Computed values

HSE06 run on Tl2HSBr [P21/m], -1% uniaxial strain along [100] finished: computed band gap = 2.4 eV
DSH run on CaMg2Al6C6 [P-31m] finished: computed band gap = 2.5 eV
LDA run on SrPbO3 [R-3], on the lattice of BaPbO3 finished: computed band gap = 1.1 eV; vs observed: unstrained SrPbO3 (Pnma): band gap 1.76 eV (optical)
HSE06 run on orthorhombic ZrPd2Au [Fmmm] finished: computed band gap = 0.0 eV
r2SCAN run on tetragonal RuIrGe2 [P4/mmm], lattice fixed to that of RuNiGe2 finished: computed band gap = 0.0 eV
MS-B86bl run on tetragonal Hf4AlPb [I422] finished: computed band gap = 0.0 eV
r2SCAN run on Sr2Mg2PdPtSi4 [C222], +0.75% biaxial strain in the (100) plane finished: computed band gap = 0.0 eV
r²SCAN+SOC run on Zr8Pt2AgAu [I4/mmm], -2.4% biaxial strain in the (100) plane, other dimensions held finished: computed band gap = 0.0 eV
HSE06 run on monoclinic La4Ga2Si5Ge [C2] finished: computed band gap = 0.0 eV
HSE06 run on hexagonal Li2Sr2PSb [P-6m2] finished: computed band gap = 1.6 eV
HSE12+SOC run on rhombohedral ordered Ga0.4Sc0.6N [R3m] finished: computed band gap = 3.7 eV
LDA run on monoclinic ordered Rb1.25K0.75S [Pm] finished: computed band gap = 2.2 eV
HSE06 run on trigonal Ba2H3Br [P-3m1] finished: computed band gap = 3.1 eV
AM05 run on monoclinic GeAlGaO4 [Cc] finished: computed band gap = 3.8 eV
PBEsol run on orthorhombic Ge2Sn [Imm2] finished: computed band gap = 0.0 eV
rSCAN run on tetragonal ScNaTe2 [P-421m], lattice fixed to that of ScAgTe2 finished: computed band gap = 0.8 eV; vs observed: unstrained ScNaTe2 (R-3m): band gap 1.2 eV (powder, optical absorption)
PBEsol run on HgZn3S3Te [R3m], -1.6% uniaxial strain along [1-100] (remark: doubtful: the cells may differ in a second way, such as a distortion that only some of them made, so their differences needn't come from the stated change) finished: computed band gap = 0.0 eV
HSE06 run on SrAl2S4 [I422], +1.6% biaxial strain in the (110) plane finished: computed band gap = 4.9 eV
r2SCAN run on orthorhombic K2AuBr2Cl2 [Cmmm], under biaxial strain of -1.5% in the (001) plane finished: computed band gap = 0.0 eV
HSE06 run on L12 TaRh3, uniaxial strain ∥ [110]: -3.6%, transverse dimensions constant finished: computed band gap = 0.0 eV
LDA run on tetragonal Sc3Ru2Si [P4/mmm] finished: computed band gap = 0.0 eV
HSE06 run on Sb2O3 [P21/c] finished: computed band gap = 3.3 eV; vs observed: Sb2O3 (senarmontite, Fd-3m): band gap 4.2 eV
rVV10 run on monoclinic At2I [C2] finished: computed band gap = 0.8 eV
HISS run on monoclinic MgSnHg2S4 [Cm] (remark: doubtful) finished: computed band gap = 1.1 eV
HISS run on orthorhombic Ba2Cu3Se5 [Cmmm] finished: computed band gap = 0.0 eV
LDA run on chalcopyrite CuGaSe2 [I-42d] finished: computed band gap = 0.2 eV; vs observed: band gap 1.67 eV (chalcopyrite)
r2SCAN run on monoclinic In3BN2SbP [Cm] finished: computed band gap = 0.0 eV
revM11 run on orthorhombic ordered BaSe0.25Te0.75 [Cmmm] finished: computed band gap = 6.7 eV
PBEsol run on monoclinic In2Al4AsPSb4 [Cm] finished: computed band gap = 0.0 eV
HSE06 run on trigonal silver aluminum diselenide (AgAlSe2) [P3m1], under uniaxial strain of +0.5% in the [1-100] direction finished: computed band gap = 1.9 eV; vs observed: unstrained AgAlSe2 (chalcopyrite, I-42d): band gap 2.55 eV
ωB97X run on monoclinic Li2TeIBr5 [Cm], under uniaxial strain of +1% in the [100] direction finished: computed band gap = 6.7 eV
HSE06 run on rhombohedral NbMo4 [R-3m] finished: computed band gap = 0.0 eV